Calculated properties

DFT-PBEsol gives Ge4SeS3 (space group Pm) (remark: doubtful: it includes the strain energy of another functional's geometry) a formation energy of -0.29 eV/atom.
In the lab, GeO2 (P42/mnm) shows a volume of 9.23 Å³/atom (diffraction). DFT (LDA) predicts that rutile GeO<sub>2</sub> has a volume of 9.2 Å³/atom.